delta-titanium(II) hydride (Fm-3m), -1.5% biaxial strain parallel to (001) | LDA | volume: 6.9 A^3/atom; vs measured: unstrained TiH2 (Fm-3m): volume = 7.25 Å³/atom (diffraction)
cubic Si4Ge3C (P-43m) | r²SCAN | volume: 18.0 A^3/atom
rhombohedral Zr2TiB6 (R-3m) | PET-OMAD-S (machine-learned potential) | volume: 9.6 A^3/atom
trigonal SiGe (P-3m1), +2% biaxial strain parallel to (0001) | GFN1-xTB (tight binding) | volume: 23.8 A^3/atom
beta-brass (CuZn) (Pm-3m) | GGA-PBEsol | volume: 12.3 A^3/atom; vs measured: volume = 12.77 Å³/atom (diffraction)
HfBr2 (Fm-3m) | GGA-PBEsol | volume: 23.1 A^3/atom
2H-copper indium oxide | revPBE | volume: 14.8 A^3/atom; vs measured: CuInO2 (R-3m): volume = 13.60 Å³/atom (diffraction)
marshite (copper monoiodide) | GGA-PBEsol | volume: 26.2 A^3/atom; vs measured: volume = 29.08 Å³/atom (diffraction)
hcp Y (P63/mmc) | GGA-PBE | volume: 32.7 A^3/atom; vs measured: volume = 33.79 Å³/atom (diffraction)
Na2Te (Fm-3m), at 1.5 GPa | PET-OMAD-S (machine-learned potential) | volume: 29.7 A^3/atom; vs measured: Na2Te (Fm-3m) at ambient pressure: volume = 32.60 Å³/atom (diffraction)
tetragonal Ti2Cd (I4/mmm), -0.8% biaxial strain parallel to (001) | r²SCAN | volume: 18.0 A^3/atom; vs measured: unstrained Ti2Cd (I4/mmm): volume = 18.36 Å³/atom (diffraction)
trigonal GaBPSb (P3m1), +2% biaxial strain parallel to (0001) | GGA-PBEsol | volume: 19.7 A^3/atom